HLi (Fm-3m), uniaxial strain ε = +2% along [111]; PET-MAD-S 1.6+D3(BJ) (machine-learned potential); cell volume per atom: 7.8 Å³ per atom [lab value: unstrained HLi (Fm-3m): volume = 8.16 Å³/atom (diffraction)]
O5Ta2 (Pmm2), (100) biaxial strain, ε = +2%; PET-OMAD-S+D3(BJ) (machine-learned potential); cell volume per atom: 12.7 Å³ per atom [lab value: unstrained O5Ta2 (Pmmm): volume = 12.73 Å³/atom (diffraction)]
Ge6Si5Sn (Cm); PBE; cell volume per atom: 23.2 Å³ per atom
O12ReW3 (Cm), external pressure of 5 GPa; PET-OMat-S (machine-learned potential) (remark: doubtful); cell volume per atom: 13.9 Å³ per atom
Li2IrGa (F-43m); PBEsol; cell volume per atom: 13.2 Å³ per atom [lab value: Li2IrGa (Fm-3m): volume = 13.77 Å³/atom (diffraction)]
rhombohedral Sb2Se3 (R-3m); r2SCAN+rVV10; cell volume per atom: 27.2 Å³ per atom [lab value: Sb2Se3 (Pnma): volume = 27.09 Å³/atom (diffraction)]
ordered W0.5Mo0.5SSe (P-6m2); LDA; cell volume per atom: 18.3 Å³ per atom
Cu2O8SSe (Amm2); MACE-MPA-0 (machine-learned potential); cell volume per atom: 12.5 Å³ per atom
ordered Ga0.5Al0.5P (R3m), external pressure of 3 GPa; r2SCAN; cell volume per atom: 20.0 Å³ per atom
MnS (P63/mmc), external pressure of 2 GPa; MACE-MPA-0 (machine-learned potential); cell volume per atom: 15.1 Å³ per atom [lab value: MnS (F-43m) at ambient pressure: volume = 21.95 Å³/atom (diffraction)]
Al3PSb2 (P3m1); PET-OMat-S (machine-learned potential); cell volume per atom: 26.9 Å³ per atom
ordered W0.5Mo0.5N (P-3m1), uniaxial strain ε = +1.5% along [1-100]; PBEsol; cell volume per atom: 10.0 Å³ per atom
C (P43212); MACE-MPA-0 (machine-learned potential); cell volume per atom: 5.5 Å³ per atom [lab value: C (Fd-3m): volume = 5.67 Å³/atom (diffraction)]
3R-S2W, (0001) biaxial strain, ε = -3.6%; GFN1-xTB (tight binding); cell volume per atom: 16.0 Å³ per atom [lab value: unstrained S2W (R3m): volume = 17.74 Å³/atom (diffraction)]
ordered Zr0.5Ti0.5GeSi (F222), (001) biaxial strain, ε = -0.75%; PBE; cell volume per atom: 16.2 Å³ per atom
monoclinic GaInO3 (C2/m), external pressure of 5 GPa; PBE; cell volume per atom: 12.4 Å³ per atom [lab value: GaInO3 (P63/mmc) at ambient pressure: volume = 11.42 Å³/atom (diffraction)]